DFT results

cubic Fe₃Ta (Fm3̄m, #225) by PBEsol+SOC -> magnetic moment 1.26 μB per atom
cubic Li₇Pt (Fm3̄m, #225), +3% biaxial strain in (001), no Poisson relaxation by DFT-PBEsol -> energy relative to the unstrained cell 3.807 meV/atom, mean in-plane stress, positive in tension 1.636 GPa
CuCoSn4 (I422) by PET-OMat-S (machine-learned potential) -> lowest optical phonon at the zone centre (negative if imaginary) 80.49 cm⁻¹
trigonal HgPb₅SeTe₅ (P3m1, #156) by hybrid DFT (HSE06) -> electron effective mass 0.17 electron masses
orthorhombic TaYN₂O (Fmmm, #69), at the lattice parameters of LaTaN₂O by DD-RSH-CAM -> theoretical smallest direct gap 1.906 eV; vs expt.: unstrained TaYN2O (alloy, Pnma): band gap 2.1 eV (diffuse reflectance)
tetragonal PdRhLa₂B₂N₂ (P4̄m2, #115) by SCAN -> formation energy -1.25 eV per atom
cubic PtV₃ (Pm3̄m, #221) by DFT-PBEsol -> formation energy -0.24 eV per atom
CsB3S5 (P1) by BLYP+D3(BJ) (remark: doubtful) -> hole mass (harmonic mean over directions) 2.191 m_e